PdPbS4 (P2/m), on the lattice of PdSnS4 by HSE06+D3(BJ) → calculated band-gap energy 0.00 eV
PbMgZnSe3 (P3m1) by r2SCAN → calculated lowest direct bandgap 1.669 eV
Nb7Ru (I4/mmm) by PET-OMat-S (machine-learned potential) (remark: without LO-TO splitting) → highest Γ-point phonon frequency 237 1/cm
intermetallic MgZrPd (P$\bar{6}$2m, no. 189) by MS0 → V/N 18.9 Å³/atom
sodium indium nickel fluoride (Na$_{2}$InNiF$_{8}$) (P2/m, no. 10) by LDA (remark: doubtful: it includes the strain energy of another functional's geometry) → E$_{form}$ -2.53 eV per atom
PbGe5 (P21/m) by r2SCAN → calculated density 6.164 g cm⁻³, avg. NN distance r$_{NN}$ 2.501 angstrom, unit-cell parameter a 7.262 angstrom, lattice parameter b 4.155 angstrom, c lattice constant 10.19 angstrom, cell angle beta (conventional cell) 90.34 degrees
copper indium aluminum oxide (Cu$_{2}$InAlO$_{4}$) (P2/m, no. 10) by PBEsol (remark: doubtful) → static relative permittivity 9.5
AgC$_{6}$F$_{5}$ (Cmcm, no. 63) by HSE06+D3 → calculated lowest direct bandgap 4.686 eV, harmonic average of the effective mass of holes over crystal directions 1.020 mₑ
titanium hafnium carbide (Ti$_{3}$HfC$_{3}$) (Cmcm, no. 63) by SOGGA → E$_{form}$ -0.82 eV per atom
intermetallic Pt$_{2}$NiZn (Pmmm, no. 47), without spin polarization by r²SCAN-L → calculated band-gap energy 0.00 eV
LiYbCd (P-6m2), -1.5% uniaxial strain along [11-20] by r2SCAN → V/N 24.9 Å³/atom
intermetallic Au$_{4}$CuAg$_{4}$ (I$\bar{4}$2m, no. 121) by HSE06 → calculated band-gap energy 0.00 eV
Co2Pb3 (P-4c2) by SevenNet-0 (machine-learned potential) (remark: without LO-TO splitting) → highest Γ-point phonon frequency 160 1/cm
intermetallic BaHg$_{2}$ (Imma, no. 74) by PBEsol → V/N 29.7 Å³/atom
lutetium tantalum oxide (LuTaO$_{4}$) (I4$_{1}$/a, no. 88) by SG4 → calculated lowest direct bandgap 4.473 eV
Rb$_{3}$SbBr$_{6}$ (Fm$\bar{3}$m, no. 225), at 6 GPa by r2SCAN → unit-cell parameter a 11.10 angstrom, calculated density 4.161 g cm⁻³, avg. NN distance r$_{NN}$ 2.941 angstrom, shortest Br–X distance (X in the first shell) 2.667 angstrom, maximum first-shell Br–neighbour separation r$_{max}$ 2.667 angstrom, (V − V$_{0}$)/V$_{0}$ -20.35 %
Ti4Mo3 (Cm), at 5 GPa by HSE06 → DOS near E$_{F}$ (about ±0.2 eV) 0.731 states/eV per atom
hcp Hf (P6$_{3}$/mmc, no. 194) by LDA → V/N 20.9 Å³/atom [observed: volume = 22.38 Å³/atom (diffraction)]
intermetallic Cu$_{3}$In$_{2}$Bi (Amm2, no. 38) by PBEsol → DOS near E$_{F}$ (about ±0.2 eV) 0.339 states/eV per atom
CdCoC$_{4}$N$_{4}$Se$_{4}$ (I$\bar{4}$, no. 82) by r2SCAN (remark: doubtful) → harmonic average of the effective mass of holes over crystal directions 2.753 mₑ
CaNiAl3O7 (Cmme) by PBE+U → net magnetization 0.00 Bohr magnetons per atom
lithium cadmium indium selenide (LiCdInSe$_{3}$) (Cm, no. 8) by MACE-MPA-0 (machine-learned potential) → Voigt–Reuss–Hill shear modulus 14.01 GPa, VRH Young's modulus 36.68 GPa, Poisson's ratio (Hill) 0.309, longitudinal wave velocity of the polycrystalline aggregate 3.294 km s⁻¹, shear sound speed (polycrystalline) 1.733 km s⁻¹, Debye temperature derived from elastic moduli 190.1 K
Ti$_{4}$Rh$_{4}$Sb$_{3}$As (P$\bar{4}$3m, no. 215) by SevenNet-l3i5 (machine-learned potential) → E$_{form}$ -0.80 eV per atom
Ag$_{2}$SnGeSi$_{2}$P$_{6}$ (P1, no. 1), P1-ordered, unlike-pair fraction 43% by HSE06 (remark: doubtful: it includes the strain energy of another functional's geometry) → E$_{form}$ -0.07 eV per atom